Calculated properties

According to AM05, tetragonal PbTiO3 (at 8 GPa) has a calculated smallest direct gap of 1.624 eV.

According to LDA, Co2Ni3Si10 (R-3m) has a density of states within about 0.4 eV of the Fermi level of 0.191 states/eV per atom.

In the lab, CuAlTe2 (I-42d) shows a band gap of 2.06 eV. According to GLLB-SC, chalcopyrite CuAlTe2 has a calculated smallest direct gap of 2.429 eV.

According to PET-OMat-S (machine-learned potential), Hf2ZrV (Imm2) has a formation energy of 0.14 eV/atom.

At the PBEsol level, FeMg3S8 (R-3) shows a volume of 16.8 Å³/atom.

According to PET-OMat-S+D3(BJ) (machine-learned potential), 1T-SnS2 (-3.6% biaxial strain in the (0001) plane) has a volume of 22.0 Å³/atom.

At the PBE level, B1 InAs shows an elastic constant C44 of 15.36 GPa.

At the PBE level, TiCuBi (No. 194) shows a density of states within about 0.2 eV of the Fermi level of 0.868 states/eV per atom, a spin polarisation near the Fermi level of 15.80 % and a largest spin moment on one atom of 0.742 μB.

According to PBEsol, a sheet of In8Te4Se3S (+3% biaxial strain in its plane) (remark: doubtful) has an ionization potential of 5.45 eV.

At the RPBE level, TiZr2TaSe8 (C2/m) (remark: doubtful: the average over energy may be far from the value at the Fermi level itself, and can even change the other way) shows a density of states within about 0.4 eV of the Fermi level of 0.347 states/eV per atom.

According to HSE06@PBE, HfZrSnO6 (P3m1) (at 7.5 GPa) has a calculated band gap of 4.21 eV.

At the PET-OMat-S (machine-learned potential) level, BaSrCr2O6 (No. 225) (+3% biaxial strain in the (001) plane, other dimensions held) shows an energy relative to the unstrained cell of 18.93 meV/atom and a mean in-plane stress, positive in tension of 7.612 GPa.

At the r2SCAN+rVV10 level, 1T-TiSe2 (No. 164) (-2.4% biaxial strain in the (0001) plane) shows a lowest optical phonon at the zone centre (negative if imaginary) of 144.7 cm⁻¹.

At the PET-OMat-S (machine-learned potential) level, TiWIr3Ni3 (Pmm2) (remark: without LO-TO splitting) shows a highest zone-center phonon of 242 cm-1.

According to PBE+U, Mn2Fe2Nb2O9 (No. 165) has a lattice constant a of 5.320 Å and a lattice constant c of 14.55 Å.

At the MACE-MPA-0 (machine-learned potential) level, CoNiCu (No. 107) shows a bulk modulus of 172 GPa.

According to rigid-ion Morse (force field), GeSi3O8 (No. 12) (+0.8% biaxial strain in the (001) plane) has an energy relative to the unstrained cell of 2.017 meV/atom and a mean in-plane stress, positive in tension of 4.655 GPa.

At the PBE+D3(BJ) level, Mo3ReS8 (P-6m2) shows a density of states within about 0.4 eV of the Fermi level of 0.256 states/eV per atom and a spin polarisation near the Fermi level of 7.88 %.

At the PBE level, Ni7Ge2Si2 (No. 156) (remark: doubtful: it includes the strain energy of another functional's geometry) shows a formation energy of -0.30 eV/atom.

According to PBE, BaPbSn2O6 (No. 38) has a formation energy of -1.75 eV/atom.

According to PBEsol, MgNi4O8 (No. 166) has a calculated band gap of 0.00 eV.

At the vdW-DF2 level, KNaFeF4 (No. 107) (at 9 GPa) shows a magnetic moment of 0.00 μB/atom.

According to PBE, GeSiO4 (Imm2) (at 2.5 GPa) (remark: doubtful) has a hole mass (harmonic mean over directions) of 1.932 m_e.

At the PBEsol level, Cu2InGaO4 (No. 164) (at 3 GPa) shows a change in volume of -2.090 %.

According to r2SCAN, β-PtO2 (No. 58) (-1.2% biaxial strain in the (001) plane) has a calculated smallest direct gap of 1.131 eV.

At the LDA level, Sn3S2Se (No. 164) (+1% uniaxial strain along [11-20]) shows a calculated band gap of 0.00 eV.

At the PBEsol level, NaBiZr2O6 (No. 146) (-1% biaxial strain in the (10-10) plane) shows an energy relative to the unstrained cell of 1.693 meV/atom and a mean in-plane stress, positive in tension of -2.033 GPa.

According to PBEsol, AlB2-type ErSi2 (+1% uniaxial strain along [0001]) (remark: doubtful: the cells may be in different spin or electronic states, so their differences needn't come from the stated change) has a magnetic moment of 0.73 μB/atom.

Experiment gives Ni3Fe (Pm-3m) a saturation moment per atom of 1.2 μB (Cu3Au type, 0 K, ordered state). According to PBE, awaruite (Ni3Fe) has a magnetic moment of 1.21 μB/atom.

At the WC level, KMgSb (No. 186) shows a calculated smallest direct gap of 0.579 eV.

At the MACE-MPA-0+D3(BJ) (machine-learned potential) level, WMoS2Te2 (P-6m2) shows a formation energy of -0.53 eV/atom.

According to PW91, rutile-type TaO2 has a density of states within about 0.2 eV of the Fermi level of 0.395 states/eV per atom.